| Crystal | Space group | System | Method | Remark | Highest Γ-point phonon frequency [cm-1] | expt. |
|---|---|---|---|---|---|---|
| hexagonal ordered W0.5Mo0.5Te2 | P-6m2 | - | rVV10 | without LO-TO splitting | 271 | - |
| C | - | sheet, +3% uniaxial strain along a shortest lattice vector, other dimensions held | PET-MAD-S 1.6 (machine-learned potential) | without LO-TO splitting | 1332 | - |
| CaF2-type CoSi2 | - | - | PET-MAD-S 1.6 (machine-learned potential) | without LO-TO splitting | 305 | - |
| NiSi2 | Fm-3m | - | GGA-PBE | without LO-TO splitting | 317 | - |
| cubic Li3Cu | Pm-3m | - | SevenNet-0 (machine-learned potential) | without LO-TO splitting | 369 | - |
| orthorhombic Ni3Cu3Sn2 | Amm2 | - | MACE-MPA-0 (machine-learned potential) | without LO-TO splitting | 217 | - |
| trigonal ordered Mg0.5Zn0.5O | P3m1 | biaxial ε_∥ = +2.4%, (0001) plane | rigid-ion Morse (force field) | without LO-TO splitting | 620 | - |
| orthorhombic VW3 | Cmmm | biaxial ε_∥ = +0.8%, (010) plane | r2SCAN meta-GGA | without LO-TO splitting | 265 | - |
| trigonal TaHfC2 | P-3m1 | - | PET-OMAD-S (machine-learned potential) | without LO-TO splitting | 646 | - |
| quartz (SiO2) | P3121 | - | Vashishta (force field) | without LO-TO splitting | 576 | highest zone-centre phonon 1157 cm⁻¹ (1.5 K, infrared reflectivity fit) |
| ZnTe | P6222 | - | PET-OMAD-S (machine-learned potential) | without LO-TO splitting | 203 | ZnTe (zinc blende, F-43m): highest zone-centre phonon 177 cm⁻¹ (single crystal, 300 K, off-resonance Raman) |
| NbWO5 | Amm2 | - | CHGNet 0.3.0 (machine-learned potential) | without LO-TO splitting | 695 | - |
| trigonal ordered CdSe0.75Te0.25 | P3m1 | [0001] axis strained uniaxially by -3% | GGA-PBEsol | without LO-TO splitting | 195 | - |
| MoPt2-type VPt2 | Immm | - | GGA-PBEsol | without LO-TO splitting | 233 | - |
| rhombohedral K4PI | R-3m | - | GGA-PBEsol | without LO-TO splitting | 216 | - |
| tetragonal HfWO5 | I4mm | - | PET-MAD-S 1.6 (machine-learned potential) | without LO-TO splitting | 1036 | - |
| trigonal GeSc4Te7 | P-3m1 | - | r2SCAN+rVV10 | without LO-TO splitting | 254 | - |
| tetragonal Zn2CdSnO4 | P4mm | - | MACE-MPA-0 (machine-learned potential) | without LO-TO splitting | 528 | - |
| 2H delafossite CuInO2 | - | biaxial ε_∥ = -3.6%, (0001) plane | GGA-PBEsol | without LO-TO splitting | 722 | unstrained CuInO2 (3-layer polytype, R-3m): highest zone-centre phonon 678 cm⁻¹ (powder, Raman) |
| trigonal ordered In0.5Ga0.5P | P3m1 | - | GGA-PBEsol | without LO-TO splitting | 352 | In0.5Ga0.5P (alloy, F-43m): highest zone-centre phonon 372 cm⁻¹ (infrared transmission) |
| trigonal ordered AlAs0.5P0.5 | P3m1 | +3% (10-10) biaxial strain, out-of-plane dimension fixed | GFN1-xTB (tight binding) | without LO-TO splitting | 350 | - |
| Al2GaAs3 | I-4m2 | +3% biaxial strain in the (110) plane, other dimensions held | SevenNet-l3i5 (machine-learned potential) | without LO-TO splitting | 345 | - |
| Ge3Sb4 | P63/m | - | PET-MAD-S 1.6 (machine-learned potential) | without LO-TO splitting | 219 | - |
| tetragonal ordered Zr0.5Ti0.5O2 | I-4m2 | biaxial ε_∥ = -1%, (001) plane | GGA-PBEsol | without LO-TO splitting | 681 | unstrained Zr0.5Ti0.5O2 (zirconium titanate, Zr/Ti disordered, Pbcn): highest zone-centre phonon 790 cm⁻¹ (powder, Raman spectroscopy) |